According to SevenNet-0+D3(BJ) (machine-learned potential), GeN4Si2 (Pm) (ε_[100] = +1.5%, uniaxial) has a volume of 11.1 Å³/atom. According to WC, BaCaZr2O6 (Fm-3m) has a volume of 14.3 Å³/atom. At the PET-OMat-S (machine-learned potential) level, Fe2OSe (Cmmm) ((001)-plane biaxial strain: -1%) shows a volume of 15.4 Å³/atom. When unstrained CO3Sr (Pnma) is measured, the volume is 12.95 Å³/atom (diffraction). According to r2SCAN meta-GGA, calcite-type CO3Sr (ε_[1-100] = -1.5%, uniaxial) has a volume of 14.4 Å³/atom. According to GGA-PBE, AsIn3PSb (Cm) has a volume of 30.5 Å³/atom. According to GGA-PBEsol, Mo5Ta3 (Pmmm) has a volume of 16.1 Å³/atom. According to GGA-PBEsol, NbW2 (P-3m1) has a volume of 16.7 Å³/atom. According to EAM (force field), CoCu2Ni2 (R3m) has a volume of 11.3 Å³/atom. At the rSCAN level, ordered InAs0.5P0.5 (P-4m2) shows a volume of 26.9 Å³/atom. In the lab, Co3S4 (Fd-3m) shows a volume of 14.91 Å³/atom (diffraction). According to MACE-MPA-0 (machine-learned potential), Co3S4 (Fd-3m) has a volume of 14.3 Å³/atom. At the PET-OMat-S (machine-learned potential) level, MgNi3O4 (R-3m) (+1.2% biaxial strain in the (11-20) plane) shows a volume of 9.6 Å³/atom. At the GGA-PBEsol level, Al9Ni (P-6m2) shows a volume of 15.5 Å³/atom. At the PET-MAD-S 1.6 (machine-learned potential) level, ordered Zr0.75Ti0.25N (P4/mmm) ((001)-plane biaxial strain: +0.75%) shows a volume of 11.7 Å³/atom. When NiSi (Pnma) is measured, the volume is 12.15 Å³/atom (diffraction). According to MACE-MPA-0 (machine-learned potential), ε-FeSi-type NiSi has a volume of 11.2 Å³/atom. According to GGA-PBEsol, Cu3TaSe3S (R3m) (+1% biaxial strain in the (11-20) plane) has a volume of 21.8 Å³/atom. At the r2SCAN meta-GGA level, zinc-blende Si0.5Ge0.5 (F-43m) shows a volume of 21.3 Å³/atom. At the PET-MAD-S 1.6 (machine-learned potential) level, C2SiZr (Cm) (ε_[001] = -2%, uniaxial) shows a volume of 12.1 Å³/atom. Measurements on LiNZn (F-43m) find a volume of 9.67 Å³/atom (diffraction). At the DFT-LDA level, LiNZn (P42/mmc) shows a volume of 9.4 Å³/atom. When unstrained O2Si (P3121) is measured, the volume is 12.58 Å³/atom (diffraction). At the non-SCC DFTB (tight binding) level, O2Si (Ima2) ((001)-plane biaxial strain: -1.2%) shows a volume of 16.3 Å³/atom. In experiments on GaP (F-43m), the volume is 20.24 Å³/atom (diffraction). At the PET-OMat-S (machine-learned potential) level, GaP (R-3m) shows a volume of 21.1 Å³/atom. According to PET-MAD-S 1.6 (machine-learned potential), Al3As2P (Cmc21) has a volume of 22.1 Å³/atom. According to rigid-ion Morse (force field), ordered Mg0.75Zn0.25O (Pm-3m) (ε_[110] = +1%, uniaxial) has a volume of 9.5 Å³/atom. At the PET-OMAD-S (machine-learned potential) level, HfZr2O6 (Immm) (at 4.5 GPa) shows a volume of 10.5 Å³/atom. Experiment gives unstrained AuITe2 (Pmma) a volume of 30.24 Å³/atom (diffraction). At the r2SCAN meta-GGA level, AuITe2 (Pmma) ((010)-plane biaxial strain: +3%) shows a volume of 33.4 Å³/atom.